## CdI2-type TiTe2, on the r2SCAN+rVV10 structure
mTASK results
calculated band gap Eg: 0.0 eV
measured: band gap 0 eV (metallic, no gap)

## ordered In0.5Al0.5P in I-42d, on the r2SCAN structure
evGW0 results
calculated band gap Eg: 2.6 eV
measured: In0.5Al0.5P (alloy, F-43m): smallest direct gap 2.61 eV (film, 6e+17 carriers per cm³, p-type cladding layer in laser structure, photoreflectance)

## Ba2GdInSe5 in Cmc2_1
r2SCANh results
calculated band gap Eg: 2.2 eV
measured: band gap 2.24 eV (diffuse reflectance)

## NaCl-type RbI, on the r2SCAN+rVV10 structure
r2SCAN+rVV10's gap plus its shift to 300 K, by r2SCAN's harmonic phonons, and in part a learned potential's expansion of a structure that it relaxed and DFT didn't results
calculated band gap Eg: 3.9 eV
measured: band gap 6.1 eV (rocksalt)

## Ag2WO4 in Pnn2
r2SCAN+D4 results
calculated band gap Eg: 1.7 eV
measured: optical gap 3.22 eV (at an unstated temperature, on a commercial sample)

## vacancy-ordered double perovskite Cs2TeBr6 in Fm-3m
r2SCAN meta-GGA results
calculated band gap Eg: 2.2 eV
measured: optical gap 1.9 eV (powder, absorption edge)

## CsLu7Se11 in Cmce
vdW-DF3-opt2 results
calculated band gap Eg: 1.3 eV

## Eu3In2P4 in Pnnm
GGA-PBE results
calculated band gap Eg: 0.0 eV
measured: band gap 0.5 eV (approximate, from Eg/2kT fit over 130-300 K, resistivity vs temperature)

## Ba2SmInSe5 in Cmc21, on the r2SCAN+rVV10 structure
DD-r2SCANH results
remark: 4f levels left out
calculated band gap Eg: 2.4 eV

## CrCl3 in C2/m
r2SCAN0 results
calculated band gap Eg: 5.2 eV
measured: optical gap 3.1 eV (monoclinic layered, optical transmission)

## NdFeO3 in Pnma
HSE06 hybrid DFT results
remark: 4f levels left out
calculated band gap Eg: 3.6 eV
measured: optical gap 2.06 eV (orthorhombic)

## EuMg2Sb2 in P-3m1, on the r2SCAN+rVV10 structure
HSE06 hybrid DFT results
calculated band gap Eg: 1.0 eV

## Pb3(B3O7)(NO3) in Pnma, on the r2SCAN structure
r2SCAN0 results
calculated band gap Eg: 5.5 eV

## CsAg5Te3 in P4_2/mnm, on the r2SCAN+rVV10 structure
HSE06 hybrid DFT results
calculated band gap Eg: 0.5 eV

## K2AgIn3Se6 in C2/c, on the r2SCAN+rVV10 structure
G0W0@r2SCAN results
calculated band gap Eg: 2.5 eV

## half-Heusler ZrNiSn in F-43m
HSE06 hybrid DFT results
calculated band gap Eg: 0.6 eV
measured: band gap 0.46 eV (activation of high-temperature resistivity)

## Tl3AsSe3 in R3m
LAK results
calculated band gap Eg: 1.3 eV
measured: band gap 1.3 eV

## TiS3 in P21/m
r2SCAN meta-GGA results
calculated band gap Eg: 0.5 eV
measured: band gap 0.9 eV (77 K, photocurrent spectroscopy)

## α-La2S3
vdW-DF-cx results
calculated band gap Eg: 0.9 eV
measured: La2S3 (phase not stated): band gap 2.91 eV

## La10OSe14 in I41/acd
r2SCAN0 results
calculated band gap Eg: 3.2 eV

## YCd4O(BO3)3 in Cm
HSE06 hybrid DFT results
calculated band gap Eg: 3.7 eV

## rock-salt RbCl in Fm-3m
r2SCANh results
calculated band gap Eg: 6.2 eV
measured: band gap 8.2 eV (NaCl type)

## K2Mn(SO4)2·2H2O in P-1, on the r2SCAN+U structure
mBJ results
calculated band gap Eg: 5.2 eV

## Cs2CrO4 in Pnma
BLYP results
calculated band gap Eg: 3.0 eV